{"compound": "HfCs₂Br₅I", "space_group": "I4mm, No. 107", "system": "+2% biaxial strain in the (110) plane, other dimensions held", "method": "LAK", "theoretical smallest direct gap [eV]": 3.387}
{"compound": "TeP2O6F2", "space_group": "P-3", "method": "HSE12s", "theoretical smallest direct gap [eV]": 5.235}
{"compound": "C₃S₈", "space_group": "P1̄, No. 2", "system": "at 2 GPa", "method": "r2SCAN+D3(BJ)", "theoretical smallest direct gap [eV]": 1.660}
{"compound": "Cd₂PbSe₃", "space_group": "P3m1, No. 156", "method": "PBEsol+D3", "theoretical smallest direct gap [eV]": 0.941}
{"compound": "Zn₃Be₂Se₂Te₃", "space_group": "R3m, No. 160", "method": "HSEsol", "theoretical smallest direct gap [eV]": 1.983}
{"compound": "Al₆Te₂Se₃S", "space_group": "P3m1, No. 156", "system": "-1% biaxial strain in the (0001) plane", "method": "HSE06+D3", "theoretical smallest direct gap [eV]": 2.252, "directionally averaged hole effective mass (harmonic mean) [mₑ]": 0.313, "ΔE vs. the undeformed cell [meV per atom]": 1.920, "average in-plane stress (σxx + σyy)/2 (tensile > 0) [GPa]": -1.115}
{"compound": "C₈H₁₂N₄", "space_group": "P1̄, No. 2", "system": "-2.4% uniaxial strain along [001]", "method": "SCAN0", "theoretical smallest direct gap [eV]": 5.942}
{"compound": "C₂₈H₁₄Cl₂N₄", "space_group": "P1̄, No. 2", "system": "+2.25% biaxial strain in the (001) plane", "method": "CAM-B3LYP", "remark": "doubtful: the k-mesh, or the interpolation on it, may be too coarse", "theoretical smallest direct gap [eV]": 1.715}
{"compound": "ordered Sn₀.₅Ge₀.₅S₀.₅Se₁.₅", "space_group": "P2₁/m, No. 11", "method": "HSE06+D3", "theoretical smallest direct gap [eV]": 1.066}
{"compound": "ScPb2TaO6", "space_group": "P4/mbm", "method": "sX-LDA", "theoretical smallest direct gap [eV]": 2.353}
{"compound": "C₂H₄O₂SSe", "space_group": "Pc, No. 7", "system": "at 4.5 GPa", "method": "TM", "theoretical smallest direct gap [eV]": 3.204}
{"compound": "AgC₄P₃", "space_group": "Ima2, No. 46", "method": "rev-vdW-DF2", "remark": "doubtful: the gap is so narrow that the bands may be crossed or inverted", "theoretical smallest direct gap [eV]": 0.070}
{"compound": "scandium orthoniobate (ScNbO₄)", "space_group": "Cmmm, No. 65", "system": "+1.6% uniaxial strain along [100]", "method": "HLE16", "theoretical smallest direct gap [eV]": 2.198, "expt.": "ScNbO4 (P2/c): optical gap = 4.8 eV (from a fit with excitons, not a Tauc plot, at room temperature, by diffuse reflectance, on a powder)"}
{"compound": "K₂TeAt₆", "space_group": "I4/m, No. 87", "method": "HSE06 hybrid DFT", "theoretical smallest direct gap [eV]": 1.973, "directionally averaged hole effective mass (harmonic mean) [mₑ]": 0.654}
{"compound": "ZrCdN₂", "space_group": "I4₁/amd, No. 141", "method": "DD-RSH-CAM", "theoretical smallest direct gap [eV]": 2.514}
{"compound": "ordered In₀.₂₅Ga₀.₇₅S", "space_group": "R3m, No. 160", "method": "HSE06+D3(BJ)", "theoretical smallest direct gap [eV]": 2.195, "directionally averaged hole effective mass (harmonic mean) [mₑ]": 0.458}
{"compound": "F", "space_group": "Cmce", "method": "DD-PBE0", "theoretical smallest direct gap [eV]": 10.20}
{"compound": "scheelite-type calcium selenate", "system": "on the lattice of CaMoO4", "method": "SCAN", "theoretical smallest direct gap [eV]": 4.031}
{"compound": "Mg₄Cd₂S₅Se", "space_group": "P3m1, No. 156", "method": "WC", "theoretical smallest direct gap [eV]": 1.206}
{"compound": "ordered GaSe₀.₅S₀.₅", "space_group": "Cm, No. 8", "system": "-2% uniaxial strain along [100]", "method": "DSH", "remark": "doubtful: the step to a band edge, which was taken from another method's bands, may not hold here", "theoretical smallest direct gap [eV]": 3.018}
{"compound": "carbon dioxide (CO₂)", "space_group": "R3̄m, No. 166", "system": "at 0.5 GPa", "method": "DD-PBE0", "theoretical smallest direct gap [eV]": 12.76}
{"compound": "Zn₃PbSe₃Te", "space_group": "Pmm2, No. 25", "method": "r2SCANh", "theoretical smallest direct gap [eV]": 2.533}
{"compound": "carbon disulphide (CS₂)", "space_group": "P4₂/mnm, No. 136", "system": "at 1.5 GPa", "method": "DD-r2SCANH", "theoretical smallest direct gap [eV]": 4.757}
{"compound": "TlNO2", "space_group": "P3121", "system": "-2.4% biaxial strain in the (0001) plane", "method": "HSE06 hybrid DFT", "theoretical smallest direct gap [eV]": 3.127, "ΔE vs. the undeformed cell [meV per atom]": 2.589, "average in-plane stress (σxx + σyy)/2 (tensile > 0) [GPa]": -0.801}